compound & space group & system & functional & remark & calculated band gap [eV] & experiment \\
\hline
InCu$_{3}$AuNi & P3m1, trigonal & - & HSE06 & - & 0.00 & - \\
PdSe$_{2}$Br$_{6}$ & P$\bar{1}$, triclinic & - & optB88-vdW & - & 0.82 & - \\
Cu$_{3}$Pt$_{6}$WMo$_{2}$ & Cmmm, orthorhombic & biaxial ε$_{∥}$ = +1%, (001) plane & HSE06 & - & 0.00 & - \\
TiCl2 & Fmm2 & +1% biaxial strain in the (010) plane, other dimensions held & r2SCAN+rVV10 & - & 0.87 & - \\
Co$_{2}$Fe$_{5}$ & C2/m, monoclinic & - & r2SCAN & - & 0.00 & - \\
Co$_{2}$LaB$_{2}$ & I4/mmm, tetragonal & +3% uniaxial deformation along [001] & LDA & - & 0.00 & unstrained Co2LaB2 (I4/mmm): band gap = 0 eV (metallic, no gap) \\
MnS$_{5}$F & C2, monoclinic & - & rev-vdW-DF2 & - & 0.00 & - \\
CaZn2As2 & P4/nmm & - & HSE06 & - & 0.00 & - \\
Cd$_{5}$Mg$_{2}$STe$_{6}$ & Cm, monoclinic & - & PBE0-1/3 & - & 2.90 & - \\
Sn$_{2}$InCuO$_{6}$ & R3, rhombohedral & -1.5% uniaxial deformation along [0001] & HSE06 & doubtful & 0.41 & - \\
ZnSr$_{2}$Ba$_{2}$ & I4/mmm, tetragonal & +0.75% uniaxial deformation along [100] & PBEsol & - & 0.00 & - \\
C2Cl4 & P21/c & at 2 GPa & B1WC & - & 4.69 & - \\
Au$_{3}$Zr & Pmmn, orthorhombic & biaxial ε$_{∥}$ = +1.5%, (010) plane & r2SCAN & - & 0.00 & - \\
TlHCl$_{2}$ & P2$_{1}$/m, monoclinic & - & DD-RSH-CAM & - & 5.47 & - \\
HgPb$_{3}$S$_{4}$ & Pmm2, orthorhombic & - & LDA & - & 0.00 & - \\
Cu2GaVS4 & I-4 & - & HSE06 & - & 1.98 & - \\
MoTaS$_{2}$Se$_{2}$ & - & two-dimensional structure, uniaxial ε = +1% along the shortest lattice translation & PBEsol & - & 0.00 & - \\
Sn$_{2}$NaAs$_{2}$ & R$\bar{3}$m, rhombohedral & uniaxially strained by +1.5% along [1$\bar{1}$00], zero transverse strain & PBEsol & - & 0.00 & unstrained Sn2NaAs2 (R-3m): band gap = 0 eV (metallic, no gap) \\
Y$_{2}$C$_{3}$N$_{6}$ & C2/m, monoclinic & biaxial ε$_{∥}$ = +2.4%, (001) plane & HSE06 & - & 3.67 & - \\
MoV$_{3}$C$_{4}$ & I4/mmm, tetragonal & - & HSE06 & - & 0.00 & - \\
C$_{10}$H$_{12}$Sb$_{2}$O$_{4}$ & P$\bar{1}$, triclinic & - & DSH & - & 5.71 & - \\
Pb$_{4}$Na$_{2}$Rb$_{2}$SbAs$_{3}$ & Cm, monoclinic & biaxial ε$_{∥}$ = +2%, (001) plane & r2SCAN & - & 0.46 & - \\
C10H10Br6IN2P & C2/m & at 1 GPa & vdW-DF3-opt2 & - & 0.51 & - \\
Ga$_{2}$Fe$_{5}$Si & I4/mmm, tetragonal & biaxial ε$_{∥}$ = +1.5%, (001) plane & r2SCAN & - & 0.00 & - \\